Computed values

[DFT-r2SCAN] tetragonal Ag2CdSiS4 in I-42m: electrons' distance to the next band at their edge = 1.71 eV, holes' least distance to the next band, among the states near their edge = 0.47 eV, hole mass in the lightest direction = 0.78 mₑ, distance from the holes' edge to the other spin's = 0.00 eV, holes' distance to the next band at their edge = 0.61 eV
[DFT-r2SCAN] hexagonal LaSbSiO6 in P-6c2: shear modulus = 63 GPa, Young's modulus = 168 GPa
[DFT-r2SCAN] trigonal Ti3Ag7C2 in P-3m1: resistivity at 300 K of a square wire 8 nm wide in r2SCAN = 17.7 μΩ cm
[DFT-r2SCAN] tetragonal ScAlTeO6 in P4_2nm: formation energy = -2.49 eV per atom
[r²SCAN+rVV10] monoclinic PbBiHfO4Cl in P2_1/c: density = 8.84 g/cm³, energy above competing phases = 100 meV/atom, cohesive energy = 5.41 eV/atom
[DFT-r2SCAN] Ti7Fe17Si8 in Fm-3m: density = 7.01 g/cm³, energy above competing phases = 27 meV/atom, cohesive energy = 5.13 eV/atom, states at Fermi level = 0.26 per eV per atom
[DFT-r2SCAN] cubic Be15AlC8 in F-43m: shear modulus = 186 GPa, Young's modulus = 426 GPa
[DFT-r2SCAN] orthorhombic Sr2Rh3Ir2B4 in Fddd: shear modulus = 91 GPa, Young's modulus = 233 GPa
[TASK] tetragonal La3Ti2Ge4N11 in P4bm: theoretical excess of the least direct gap over the band gap in TASK = 0.05 eV
[DFT-r2SCAN] orthorhombic Sr6MgNiAg4 in Amm2: contrast of the reflectance between polarisations at 633 nm = 9 points, mean ε2 of the transitions between bands from 800 to 2500 nm = 28.8, mean absorption of a small sphere in water from 700 to 1350 nm = 7.3 μm² per μm³, mean absorption of a small sphere in water from 400 to 700 nm = 37.8 μm² per μm³
[Boltzmann equation in r²SCAN+U] NiSnSi2O7 in C2, temperature: 300 (remark: without scattering by spins): mean lattice thermal conductivity at 300 K by the Boltzmann equation in r2SCAN+U = 3.23 W/(m K), lattice thermal conductivity in r2SCAN+U at 300 K in the worst direction = 2.90 W/(m K), ratio of the best direction's lattice thermal conductivity to the worst's at 300 K by the Boltzmann equation in r2SCAN+U = 1.34
[DFT-r2SCAN] TiNiGe half-Heusler, temperature: 300: lattice thermal conductivity in its best direction at 300 K by the Boltzmann equation in r2SCAN = 26.09 W/(m K), mean lattice thermal conductivity with one isotope of each element at 300 K by the Boltzmann equation in r2SCAN = 30.18 W/(m K), share of the heat-carrying phonons' scattering that is by four-phonon collisions at 300 K by the Boltzmann equation in r2SCAN = 3.9 %, free path beyond which half of the heat is carried at 300 K by the Boltzmann equation in r2SCAN = 51.9 nm, lattice thermal conductivity along a at 300 K by the Boltzmann equation in r2SCAN = 26.09 W/(m K), lattice thermal conductivity along b at 300 K by the Boltzmann equation in r2SCAN = 26.09 W/(m K)
[a photodiode's simulation (drift-diffusion from r²SCAN and HSE06, with an input set by hand)] orthorhombic In3AsP2 in Imm2, wavelength: 670, thickness: 2000, diameter: 20, bias: 3, gap: HSE06, bands: semilocal, shift: 0.55 (remark: with an input set by hand): photodiode bandwidth = 42.01 GHz, quantum efficiency at 670 nm = 100 %, bandwidth-efficiency product = 41.81 GHz, saturation current density = 5601.8 A/cm²
[DFT-r2SCAN] orthorhombic CsIrTaO6 in Imma: volume = 15.4 Å³ per atom
[derived from displacements and Berry phases for the dielectric response (r²SCAN+U)] tetrahedral LiFeO2: mean frequency of the polar vibrations = 458 cm⁻¹
[DFT-r2SCAN] TiSn5O3 in P21: shear modulus = 28 GPa, Young's modulus = 70 GPa
[harmonic phonons (r²SCAN+U, with PBEsol+U's Born charges)] CeVO3 in Pnma: lowest optical phonon at Γ (negative if imaginary) by r2SCAN+U = 87 cm⁻¹, mean phonon frequency by r2SCAN+U = 327 cm⁻¹, zero-point energy by r2SCAN+U = 60.8 meV per atom, top of the phonon spectrum by r2SCAN+U = 677 cm⁻¹, root-mean-square displacement of V along one axis at 0 K by r2SCAN+U = 0.0359 Å, mean force constant of V by r2SCAN+U = 319 N/m
[r²SCAN+rVV10] monoclinic As2TeS2 in P2_1: shear modulus = 11 GPa, Young's modulus = 28 GPa
[DFT-r2SCAN] cubic IrB in F-43m: formation energy = 0.00 eV per atom
[r²SCAN, from the optical spectrum] Sc5Zr2TiN8 in R-3m: plasma energy of the free electrons = 4.69 eV
[DFT-r2SCAN] orthorhombic KSbO3 in Cmcm: formation energy = -1.74 eV per atom
[DFT-r2SCAN] hexagonal PdBe2 in P-62m: density = 6.35 g/cm³, energy above competing phases = 230 meV/atom, cohesive energy = 4.12 eV/atom, states at Fermi level = 0.27 per eV per atom
[Ziman's formula (on r²SCAN's electron-phonon coupling, with PBEsol's spin-orbit correction)] orthorhombic ReTcB4 in Pmm2: rise of the phonon-limited resistivity with temperature at 300 K in r2SCAN, with any correction for spin-orbit coupling = 0.410 % per K
[DD-r²SCANH with spin-orbit coupling] TlCuSe4 in P212121: theoretical band gap = 1.14 eV
[DFT-r2SCAN] orthorhombic CaIrAl(101) in Pnma: surface energy = 0.94 J/m²
[DFT-HSE06] trigonal Sr5Nb4O15 in P321: theoretical least direct gap = 4.36 eV; vs measured: Sr5Nb4O15 (P-3c1): optical gap = 4.04 eV (at an unstated temperature, from the onset of diffuse reflectance, on a powder)
[HSEsol] CuFeSe2 in P-4m2: formation energy = -0.42 eV per atom
[DFT-r2SCAN] cubic VMn2Fe(331) in Fm-3m: surface energy = 2.16 J/m²
[r²SCAN+rVV10] K2NaSb in F-43m: theoretical band gap = 1.40 eV
[r²SCAN with independent particles and PBE0's gap, at 266 nm] BaSr7Ac8Ga8Ti8O48 in F-43m, gap: own, wavelength: 266, thickness: 500: refractive index at 266 nm, if that lies below the direct gap = 2.27, birefringence at 266 nm, if that lies below the direct gap = 0.000
[DFT-r2SCAN] rhombohedral Ba2Sr2LaAl3Ta2O15 in R-3m: theoretical band gap = 3.95 eV
[DFT-r2SCAN] Ca2Zr7O16 in P1: bulk modulus = 185 GPa